[DFT-PBE] B2 YZn (space group Pm-3m, no. 221): volume = 23.1 Å³/atom; vs experiment: volume 22.56 Å³/atom (diffraction)
[SevenNet-l3i5 (machine-learned potential)] Co2GeNiSi (space group P-6m2, no. 187), under biaxial strain of -3% in the (0001) plane: volume = 11.8 Å³/atom
[DFT-PBE] FeMn7Ni8 (space group Fmmm, no. 69), [100] axis strained uniaxially by -0.5%: volume = 12.3 Å³/atom
[DFT-PBEsol] NiRuSi2 (space group Pmc2_1, no. 26): volume = 12.6 Å³/atom
[PET-OMat-S (machine-learned potential)] Fe6CuSn4 (space group R-3m): volume = 15.8 Å³/atom
[DFT-PBEsol] GeSiTi (space group F222, no. 22), under biaxial strain of +1% in the (001) plane: volume = 14.9 Å³/atom
[PET-OMat-S (machine-learned potential)] TiZrN2 (space group P-6m2), +3% biaxial strain in the (10-10) plane: volume = 11.4 Å³/atom
[DFT-PBEsol] Ag2CuIn (space group P4/mmm, no. 123): volume = 16.4 Å³/atom
[WC] gamma-nickel: volume = 10.5 Å³/atom; vs experiment: volume 10.94 Å³/atom (293 K, diffraction)
[DFT-PBEsol] BaNb2O6Pb (space group P4/mmm, no. 123), at 10 GPa: volume = 12.7 Å³/atom
[PET-OMat-S (machine-learned potential)] CoNi4Si10 (space group R-3m, no. 166), under biaxial strain of -2.4% in the (0001) plane: volume = 12.9 Å³/atom
[Stillinger-Weber (force field)] Hg2SeTe6Zn5 (space group Imm2, no. 44): volume = 28.9 Å³/atom